Task: estimate the PBEsol result for a (100) slab of O'3-sodium nickel oxide (C2/m, monoclinic) (film thickness 10.0 Å).
Answer: largest spin moment on one atom 0.691 μB

Q: What does revTPSS give for VAl3O6 (R3)?
A: The largest spin moment on one atom is 1.838 μB.

Q: What does PBE give for a neutral missing Al atom in ordered In₀.₅Al₀.₅N (I4̄2d, tetragonal) (32-atom supercell) (remark: doubtful)?
A: The largest spin moment on one atom is 0.446 μB.

Q: What does HSE06 give for a neutral missing P atom in ordered AlP₀.₅Sb₀.₅ (R3m, rhombohedral) (28-atom supercell)?
A: The largest spin moment on one atom is 0.101 μB.

Task: estimate the PBEsol+U result for cubic perovskite potassium manganese fluoride.
Answer: largest spin moment on one atom 4.662 μB
As measured, it has an ordered moment of 5 μB (perovskite, for Mn).

Q: What does LDA give for CoC₂N₂S₂ (C2/m, monoclinic)?
A: The largest spin moment on one atom is 0.788 μB.
Experiment gives CoC2N2S2 (C2/m) an ordered moment of 3.018 μB (for Co, 1.5 K, powder neutron diffraction).

Q: What does vdW-DF-C09 give for Na₂NiTiO₄ (P2/m, monoclinic)?
A: The largest spin moment on one atom is 1.509 μB.

Task: estimate the PBEsol result for FeCo (Pm3̄m, cubic).
Answer: largest spin moment on one atom 2.692 μB and energy of mixing from Fe and Co in the Im-3m structure -83.54 meV/atom
In experiments on it, the ordered moment is 2.9 μB (for Fe, ordered alloy, neutron diffraction and magnetometer).

Q: What does LDA give for a sheet of Ni₂SbPS₆ (P31m, trigonal) (2-layer stack)?
A: The largest spin moment on one atom is 0.004 μB.

Q: What does r²SCAN+rVV10 give for a (112̄0) slab of NaCrSe₂ (R3̄m, rhombohedral) (film thickness 7.4 Å)?
A: The largest spin moment on one atom is 3.021 μB.

Q: What does r2SCAN give for K₂MnS₂ (Ibam, orthorhombic) (remark: not the ground state)?
A: The largest spin moment on one atom is 4.205 μB.
Experiment gives it an ordered moment of 2.279 μB (orthorhombic K2MnS2 type, single crystal, for Mn, 4 K, single-crystal neutron diffraction).

Task: estimate the r²SCAN+rVV10 result for RbMnSb (P4/nmm, tetragonal) (at a (001) biaxial strain of -1.5%, indices referred to the ordered structure's axes).
Answer: largest spin moment on one atom 4.085 μB
As measured, unstrained RbMnSb (P4/nmm) has an ordered moment of 4.22 μB (for Mn, at 9.9 K, by neutron diffraction).

Task: estimate the PBEsol result for potassium tetrachloroferrate(III) (P2₁/c, monoclinic).
Answer: largest spin moment on one atom 3.725 μB

Q: What does PBEsol give for neutral antisite vanadium on the Zn sublattice in zinc metavanadate (C2, monoclinic) (36-atom supercell) (remark: doubtful)?
A: The largest spin moment on one atom is 1.494 μB.

Q: What does PBE give for a neutral missing Cl atom in rock salt cesium chloride (32-atom supercell)?
A: The largest spin moment on one atom is 0.160 μB.

Q: What does PBEsol give for rutile cobalt(II) fluoride (biaxially strained by -1.6% in the (001) plane)?
A: The largest spin moment on one atom is 2.517 μB.
As measured, unstrained CoF2 (P42/mnm) has an ordered moment of 2.57 μB (for Co, at a low temperature).

Task: estimate the r2SCAN result for a (112̄0) slab of AuCrS₂ (R3̄m, rhombohedral) (film thickness 7.1 Å).
Answer: largest spin moment on one atom 3.110 μB

Task: estimate the PBE+U result for Li₂VAlO₄ (P2/m, monoclinic).
Answer: largest spin moment on one atom 1.831 μB

Task: estimate the PBE result for neutral antisite Cd on the Sn sublattice in CdSnF₆ (R3̄, rhombohedral) (32-atom supercell at +1.2% (0001) epitaxial strain).
Answer: largest spin moment on one atom 0.283 μB

Task: estimate the AM05 result for HfTi₂VO₈ (P1̄, triclinic).
Answer: largest spin moment on one atom 0.892 μB

Task: estimate the PBEsol result for HfVO₄ (Cmmm, orthorhombic).
Answer: largest spin moment on one atom 0.819 μB

Task: estimate the PBE+U result for Suzuki phase Na₆MnCl₈.
Answer: largest spin moment on one atom 4.639 μB

Task: estimate the r2SCAN result for a N dopant on an O site (site 1 of 3) in tantalum pentoxide (C2/m, monoclinic) (doped with 5% nitrogen) (remark: doubtful).
Answer: largest spin moment on one atom 0.553 μB

Task: estimate the LDA result for chromium silicon telluride (R3̄, rhombohedral).
Answer: largest spin moment on one atom 3.491 μB
Experiment gives it an ordered moment of 2.8 μB (rhombohedral van der Waals layered, single crystal, for Cr, 2 K, isothermal magnetization).